Within r²SCAN, GdPS in Pnma, no. 62 is found to have a mean atomic volume of 21 Å³ per atom. Experiment gives it a volume of 20.23 Å³/atom (diffraction).
Within r²SCAN, Li₂CuSbS₄ in I-42m, no. 121 is found to have a mean atomic volume of 21 Å³ per atom.
TiW₃P₄ in Pm, no. 6 was studied in r²SCAN, where its mean atomic volume equals 15 Å³ per atom.
NiFeSe₄ in C2/m, no. 12 was studied in r2SCAN+rVV10, where its mean atomic volume equals 19 Å³ per atom.
CaBi₂F₈ in I4/mmm, no. 139 was studied in r²SCAN, where its mean atomic volume equals 16 Å³ per atom.
CuMg₂Ta₂O₈ in C2/c, no. 15 was studied in r²SCAN, where its mean atomic volume equals 11 Å³ per atom.
Ca₂Ni₃RhSb₄ in P-4m2, no. 115 was studied in r²SCAN, where its mean atomic volume equals 20 Å³ per atom.
BaBi₂Se₄ in Cmcm, no. 63 was studied in r2SCAN+rVV10, where its mean atomic volume equals 31 Å³ per atom.
Within r²SCAN, CrFeSi₂ in P2₁, no. 4 is found to have a mean atomic volume of 12 Å³ per atom.
Fe₃Si in I4/mmm, no. 139 was studied in r²SCAN, where its mean atomic volume equals 12 Å³ per atom. In experiments on Fe3Si (Fm-3m), the volume is 11.34 Å³/atom (diffraction).
Sr₃Al₄ in Cmcm, no. 63 was studied in r²SCAN, where its mean atomic volume equals 29 Å³ per atom.
SrCaMnRuO6 in P21 was studied in r2SCAN+U, where its mean atomic volume equals 12 Å³ per atom.
Within r²SCAN, Mg₈Zn₂Al in Immm, no. 71 is found to have a mean atomic volume of 20 Å³ per atom.
Within r2SCAN+U, Sr₂CoScO₆ in C2/m, no. 12 is found to have a mean atomic volume of 12 Å³ per atom.
Li₂AcInS₄ in I-42m, no. 121 was studied in r²SCAN, where its mean atomic volume equals 22 Å³ per atom.
Hf₆MnAl₂ in P-62m, no. 189 was studied in r²SCAN, where its mean atomic volume equals 20 Å³ per atom.